Calculations on Sn₃Si₄Ge₂C₃ [No. 8] with SG4 yield an energy of formation of 0.43 eV/atom.
Calculations on ScCoC₂ [No. 38] with SevenNet-l3i5 (machine-learned potential) yield a bulk modulus of 151 GPa.
With CHGNet 0.3.0 (machine-learned potential), we obtain for CrB-type ScSi [Cmcm] (remark: without LO-TO splitting) a top optical phonon of 331 cm-1.
Calculations on Ti₃VC₂Ge₂ [No. 156] with MACE-MPA-0 (machine-learned potential) (remark: without LO-TO splitting) yield a top optical phonon of 601 cm-1.
With r²SCAN+rVV10, we obtain for TaB2 [Pmmn] a density of states within about 0.2 eV of the Fermi level of 0.444 states/eV per atom.
Calculations on Co₄AsP₃SeS₃ [No. 146] with PBE0-1/3 yield a bulk modulus of 147 GPa.
Calculations on HfZr₃Br₈ [No. 160] with SevenNet-0+D3(BJ) (machine-learned potential) yield a bulk modulus of 25 GPa.
Calculations on BSe [No. 166] with r²SCAN+D3(BJ) yield a lattice constant a of 3.251 Å, a lattice constant c of 21.20 Å, a density of 4.610 g/cm³, a mean distance to the nearest neighbour of 1.885 Å, a shortest distance from B to its first shell of neighbours of 1.680 Å and a longest distance from B to its first shell of neighbours of 1.680 Å.
With PBEsol, we obtain for Ga2Se2Te [Immm] a volume of 23.9 Å³/atom. Measurements on Ga2Se2Te (I41md) find a volume of 28.26 Å³/atom (diffraction).
Calculations on Ca2RhAgGa [Imm2] with HSE06 yield a density of states within about 0.2 eV of the Fermi level of 0.354 states/eV per atom, a shear modulus (Hill average) of 25.61 GPa, a Young's modulus (Hill average) of 66.96 GPa, a Poisson's ratio (Hill average) of 0.307, a longitudinal speed of sound in a polycrystal of 4.158 km/s and a transverse speed of sound in a polycrystal of 2.193 km/s.
With PBEsol, we obtain for B1 GaN a shear modulus (Hill average) of 153.0 GPa, a Young's modulus (Hill average) of 376.1 GPa, an elastic constant C11 of 353.6 GPa, an elastic constant C12 of 170.1 GPa, an elastic constant C44 of 215.6 GPa and a Poisson's ratio (Hill average) of 0.229. In experiments on GaN (P63mc), the shear modulus is 118 GPa, the Young's modulus is 294 GPa and the Poisson's ratio is 0.23 (biaxial strain, survey of literature data, x-ray lattice strain).
Calculations on NbPd₂ [No. 71] (-1% biaxial strain in the (100) plane) with r2SCAN yield a volume of 15.4 Å³/atom.
Calculations on Ti2Ni [I4/mmm] (+1.2% biaxial strain in the (001) plane) with r²SCAN+rVV10 yield a volume of 14.5 Å³/atom. When unstrained Ti2Ni (Fd-3m) is measured, the volume is 15.11 Å³/atom (diffraction).
With PET-OMat-S (machine-learned potential), we obtain for Y4Ti4Pb3Ge [I4mm] a volume of 24.1 Å³/atom.
Calculations on PdSnSb₂ [No. 65] with r2SCAN yield an energy of formation of -0.12 eV/atom.
With HSE06, we obtain for LaYPdGa [No. 38] a calculated band gap of 0.00 eV.
With PBEsol, we obtain for A15 Ti₃Ir [No. 223] (+1.2% biaxial strain in the (001) plane) a volume of 15.3 Å³/atom. As measured, unstrained Ti3Ir (Pm-3n) has a volume of 15.71 Å³/atom (diffraction).
Calculations on TeSe₂ [No. 5] (at 4 GPa) with mBEEF yield a calculated smallest direct gap of 0.314 eV.
With HSE06, we obtain for Ag₂CuPSe₄ [No. 82] (remark: doubtful) a hole mass (harmonic mean over directions) of 0.765 m_e.
Calculations on RbTlCuAuI₄ [No. 5] (+1% uniaxial strain along [100]) with PET-OMat-S (machine-learned potential) yield a lowest optical phonon at the zone centre (negative if imaginary) of 16.87 cm⁻¹.
Calculations on SrLuCuS₃ [No. 63] with HSE06 yield a calculated smallest direct gap of 2.518 eV.
Calculations on In3Al2AsN2P2 [Cm] with PET-OMAD-S (machine-learned potential) yield a volume of 19.1 Å³/atom.
Calculations on CsIn2NbTe4 [I-42m] with PBEsol (remark: doubtful) yield a mean electronic relative permittivity of 10.15 and a long-wavelength refractive index (mean over directions) of 3.186.
Calculations on delafossite YCuO2 [R-3m] (-2% biaxial strain in the (11-20) plane) with r2SCAN yield a volume of 15.0 Å³/atom.
With BEEF-vdW, we obtain for CsK₂P [No. 225] a mean electron mass of 0.16 m_e.
With optB88-vdW, we obtain for half-Heusler ZrRhBi (remark: without LO-TO splitting) a top optical phonon of 186 cm-1.
Calculations on Ni₂Al [No. 140] (at 8 GPa) with r²SCAN+SOC yield a density of states within about 0.2 eV of the Fermi level of 0.557 states/eV per atom.
With r2SCAN, we obtain for K₄NiSb₂S₈ [No. 2] (on the lattice of K4NiP2S8) (remark: without LO-TO splitting) a top optical phonon of 414 cm-1.
With PBEsol+D3, we obtain for Mg₂Cd₄S₃Se₃ [No. 156] (at 3 GPa) a calculated smallest direct gap of 1.362 eV.
With r²SCAN+D3(BJ), we obtain for InTe [No. 166] (-2.4% biaxial strain in the (0001) plane, other dimensions held) a mean distance to the nearest neighbour of 2.793 Å, a shortest distance from Te to its first shell of neighbours of 2.823 Å and a longest distance from Te to its first shell of neighbours of 2.823 Å.
With SCAN+rVV10, we obtain for LaYPd₂O₅ [No. 6] a mean electron mass of 1.43 m_e.
With PET-OMat-S (machine-learned potential), we obtain for MgCu₂GeSe₄ [No. 121] a shear modulus (Hill average) of 23.28 GPa, a Young's modulus (Hill average) of 61.33 GPa, an elastic constant C11 of 76.36 GPa, an elastic constant C12 of 48.77 GPa, an elastic constant C13 of 45.09 GPa and an elastic constant C33 of 72.79 GPa.